Calculated properties

DFT (r2SCAN) gives YAg2 in #139 a T_c assuming an effective Coulomb repulsion μ* of 0.10 of 0.00 K and a T_c assuming an effective Coulomb repulsion μ* of 0.16 of 0.00 K. Experimentally, TaN (P-6m2) has a thermal conductivity of 928 W/(m K) (along c, the total, of which electrons carry little, at room temperature, by time-domain thermoreflectance, on a single crystal). Experimentally, TaN (hexagonal) has a thermal conductivity of 8.58 W/(m K). DFT (r2SCAN) predicts that TaN (tantalum nitride) in #109 (temperature: 300 K) has a κ_L,a of 700 W/(m·K), a κ_ph ∥ b of 700 W/(m·K) and a κ_lat (c axis) of 280 W/(m·K). DFT (r2SCAN) gives Tl2SnF6 in P-3m1 an rms displacement of Tl along c at 298 K of 0.184 Å, a u_rms of Tl perpendicular to c at 298 K of 0.172 Å, an rms displacement of Sn along c at 298 K of 0.123 Å, a u_rms of Sn perpendicular to c at 298 K of 0.118 Å, an rms displacement of F along c at 298 K of 0.176 Å and a u_rms of F perpendicular to c at 298 K of 0.178 Å. r²SCAN+rVV10 and r²SCAN predicts that TlTbP2Se6 in #4 has a frequency ω of the strongest infrared-active mode of 426 cm-1, an intensity of the strongest infrared line of 316 km/mol, a total intensity of the IR-active modes of 1767 km/mol and a highest polar LO phonon frequency of 507 cm-1. r²SCAN+U gives Ba2Mn2O5 in Pbam (at 600 K) a cubic-to-harmonic force ratio in percent at classical thermal displacements of 22, a four-phonon percentage of the total scattering rate of heat-carrying phonons of 7 and a percentage of κ_lat carried by phonon coherences of 14. DFT (r2SCAN) predicts that orthorhombic silver(II) fluoride has a vibrational Helmholtz free energy at 50 K of 40 meV/atom, a vibrational Helmholtz free energy at 100 K of 36 meV/atom, a vibrational Helmholtz free energy at 200 K of 19 meV/atom, a vibrational Helmholtz free energy at 298 K of -7 meV/atom, a vibrational Helmholtz free energy at 600 K of -130 meV/atom and a vibrational Helmholtz free energy at 1000 K of -352 meV/atom. DFT (r2SCAN) gives AgZnScF6 in P-31c an rms atomic displacement of silver per Cartesian direction at 298 K of 0.137 Å, an rms atomic displacement of zinc per Cartesian direction at 298 K of 0.126 Å, an rms atomic displacement of scandium per Cartesian direction at 298 K of 0.123 Å and an rms atomic displacement of fluorine per Cartesian direction at 298 K of 0.150 Å. DFT (r2SCAN) gives Nb2Pd3Se8 in #55 a mean energy of the longitudinal polar phonons of 18 meV. r²SCAN+rVV10 gives tetragonal iron(II) sulfide (temperature: 600 K) a median MFP of heat-carrying phonons of 17 nm, a κ-weighted median phonon speed of 2.8 km s⁻¹ and a median relaxation time of heat-carrying phonons of 6.0 ps. DFT (r2SCAN) predicts that SrMg2Ga2N4 in #8 (remark: signs depend on the cell's orientation) has a piezo constant e11 of -0.56 C m⁻², a piezo constant e12 of 0.04 C m⁻², a piezo constant e13 of 0.05 C m⁻², a piezo constant e15 of -0.13 C m⁻², a piezo constant e24 of -0.01 C m⁻² and a piezo constant e26 of -0.17 C m⁻². r²SCAN+U gives Mg2Ta2VO8 in #15 a vibrational Helmholtz free energy at 50 K of 71 meV/atom, a vibrational Helmholtz free energy at 100 K of 70 meV/atom, a vibrational Helmholtz free energy at 200 K of 62 meV/atom, a vibrational Helmholtz free energy at 298 K of 48 meV/atom, a vibrational Helmholtz free energy at 600 K of -32 meV/atom and a vibrational Helmholtz free energy at 1000 K of -193 meV/atom. DFT (r2SCAN) predicts that BaV2SiO8 in #147 (temperature: 300 K) has an upper cut-off frequency enclosing 50% of the integrated spectral thermal conductivity κ(ω) for 100 nm grains of 139 cm-1 and an upper cut-off frequency enclosing 90% of the integrated spectral thermal conductivity κ(ω) for 100 nm grains of 426 cm-1. DFT (r2SCAN) predicts that Ba2LaTaO6 in #148 has a largest phonon frequency in the Brillouin zone of 785 cm-1, an average phonon frequency of 259 cm-1, an equivalent Debye temperature for the first phonon frequency moment of 497 K, a largest frequency gap in the phonon band structure of 115 cm-1, a zero-point vibrational energy of 48.2 meV/atom and an isochoric specific heat capacity (298 K) of 0.307 J/g·K. r²SCAN with spin–orbit coupling gives hole transport in Cu3PO4 (copper(I) phosphate) in #164 (remark: The undoped crystal's own electrons and holes change the coefficient by 10 μV/K or more up to 10¹⁹ per cm³ at 600 K and up to 10²⁰ at 900 K, and the second set's often at heavier doping and lower temperature too. Those values, of which some even have their sign reversed, hang on the gap, and on giving electrons and holes the same relaxation time. r2SCAN usually makes a gap too narrow. HSE06 gives these bands a gap of 1.96 eV) a Seebeck coefficient at 900 K and a carrier concentration of 1e+18 cm⁻³ of -340 μV/K, a Seebeck coefficient at 900 K and a carrier concentration of 1e+19 cm⁻³ of -231 μV/K, a Seebeck coefficient at 900 K and a carrier concentration of 1e+20 cm⁻³ of 392 μV/K and a Seebeck coefficient at 900 K and a carrier concentration of 1e+21 cm⁻³ of 273 μV/K. DFT (r2SCAN) predicts that orthorhombic cadmium diphosphide (remark: signs depend on the cell's orientation) has a linear electrooptic coefficient r42 (ionic term) of 0.22 pm/V, a linear electrooptic coefficient r33 (ionic term) of -0.20 pm/V, a linear electrooptic coefficient r23 (ionic term) of -0.50 pm/V, a linear electrooptic coefficient r51 (ionic term) of -0.03 pm/V and a linear electrooptic coefficient r13 (ionic term) of 0.16 pm/V. r²SCAN+rVV10 gives ScPSe4 in #12 (temperature: 300 K) a median MFP of heat-carrying phonons of 17 nm, a κ-weighted median phonon speed of 1.5 km s⁻¹ and a median relaxation time of heat-carrying phonons of 11 ps.